DFT results

1. CaGeP2O8 (C2/m): MACE-MPA-0 (machine-learned potential) E_form -2.48 eV per atom
2. LaRh2Pd4 (I4/mmm): MACE-MPA-0 (machine-learned potential) E_form -0.39 eV per atom
3. KRbTl2O2 (Cm), -0.8% biaxial strain in the (010) plane: HSE06 theoretical energy gap 1.92 eV
4. Mg3ZnO4 (Imm2), pressure: 8 GPa: r²SCAN volume 10.5 A^3/atom
5. epsilon-FeSi, +3% equibiaxial strain in (001): GGA-PBEsol (remark: doubtful: the gap is so narrow that the bands may be crossed or inverted) theoretical energy gap 0.04 eV; vs measured: unstrained FeSi (cubic, P213): band gap = 0.06 eV (approximate, below 100 K; gap closes at higher temperature)
6. Al4PAs3 (Amm2): WC E_form -0.49 eV per atom
7. AgAuZnGeSe4 (I-4): HSE06 mh* (harmonic average over directions) 0.209 m0
8. La2PtAgZn4 (Amm2): r²SCAN E_form -0.53 eV per atom
9. Co2TiSi2 (I4/mmm): LDA E_form -0.74 eV per atom
10. MoN (P63/mmc), +2.4% biaxial strain parallel to (10-10), zero out-of-plane strain: HSE06 (remark: without LO-TO splitting) highest phonon wavenumber at q = 0 (without LO–TO splitting) 582 cm^-1
11. Pb4S6SeTe (R3m): PET-OMat-S (machine-learned potential) volume 31.7 A^3/atom
12. BeCd3S4 (P-43m), +1% biaxial strain in the (001) plane: M08-HX theoretical minimum direct band gap 4.812 eV
13. Ba2Cd4P2SbAs (I4mm): SevenNet-l3i5 (machine-learned potential) E_form -0.51 eV per atom
14. CaMgAsCl (R-3m), pressure: 3 GPa: HSE06+D3 theoretical energy gap 2.65 eV
15. Ti2TaNbGe4As4 (I4mm): GGA-PBEsol polycrystalline longitudinal sound velocity 5.674 km s⁻¹, transverse wave speed cT in a polycrystalline solid 3.332 km s⁻¹, Debye temperature derived from elastic moduli 432.9 K
16. PtLiAgSb (F-43m): AM05 E_form -0.36 eV per atom
17. calcite-type ZnCO3, pressure: 4.5 GPa: DD-RSH-CAM theoretical energy gap 8.47 eV
18. Al2B3N5 (I-4m2), pressure: 5 GPa: GGA-PBEsol lowest optical-branch frequency at the BZ center (negative for an imaginary mode) 204.5 cm^-1
19. MgZnO2 (R3m), +3.6% biaxial strain parallel to (10-10), zero out-of-plane strain: evGW0@r2SCAN theoretical energy gap 3.63 eV; vs measured: Mg0.5Zn0.5O (alloy): band gap = 4.5 eV (film)
20. Rb4SSe (P4/mmm): GW (G0W0 from PBEsol) theoretical minimum direct band gap 3.289 eV
21. MgCd5S6 (Cm), -1.2% equibiaxial strain in (010): WC theoretical energy gap 1.45 eV
22. NiAl5 (C2/m): MACE-MPA-0 (machine-learned potential) VRH shear modulus G 26.35 GPa, isotropic Young's modulus in the Voigt–Reuss–Hill (VRH) scheme 72.76 GPa, Poisson's ratio νH in the Hill approximation 0.381, polycrystalline longitudinal sound velocity 6.142 km s⁻¹, transverse wave speed cT in a polycrystalline solid 2.696 km s⁻¹, Debye temperature derived from elastic moduli 369.3 K
23. Nb4ZnSiC2 (P-6m2): GGA-PBEsol (remark: without LO-TO splitting) highest phonon wavenumber at q = 0 (without LO–TO splitting) 645 cm^-1
24. MgPt2Co (C2/m): r2SCAN+rVV10 near-Fermi-level density of states (DOS, window half-width ≈ 0.4 eV) 0.567 states/eV per atom, DOS spin polarization near EF -45.76 %, max. atomic spin moment ms 2.122 μB
25. ScAlO3 (Pmn21), fixed GaAlO3 cell: HSE06 theoretical minimum direct band gap 5.069 eV
26. face-centered cubic Ir, -0.8% equibiaxial strain in (111): r²SCAN volume 14.1 A^3/atom; vs measured: unstrained Ir (Fm-3m): volume = 14.15 Å³/atom (diffraction)
27. Au5Sn2 (P4/mmm): LDA near-Fermi-level density of states (DOS, window half-width ≈ 0.2 eV) 0.281 states/eV per atom
28. orthorhombic ZnAs, pressure: 8 GPa: r²SCAN lowest optical-branch frequency at the BZ center (negative for an imaginary mode) 52.93 cm^-1, isotropic average of the lattice thermal conductivity tensor at 300 K 4.785 W/m·K, isotopically pure lattice thermal conductivity κ_pure at 300 K, averaged over x, y and z 4.818 W/m·K; vs measured: ZnAs (Pbca) at ambient pressure: thermal conductivity = 2 W/(m K) (295 K, total conductivity measured at 2-400 K)
29. BAl6N6As (R3m): r²SCAN near-Fermi-level density of states (DOS, window half-width ≈ 0.4 eV) 0.059 states/eV per atom
30. MgCd4Te5 (R3m), +2.25% uniaxial strain along [1-100], other dimensions held: HSE06 avg. NN distance rNN 2.846 Å, shortest Te–X distance (X in the first shell) 2.815 Å, maximum distance from Te to its first-shell neighbors 2.872 Å
31. TiTaW2Mo4 (P4/mmm): GGA-PBEsol bulk elastic modulus 261 GPa
32. Rb2NaInF6 (I4/m): r²SCAN (remark: doubtful; without LO-TO splitting) highest phonon wavenumber at q = 0 (without LO–TO splitting) 514 cm^-1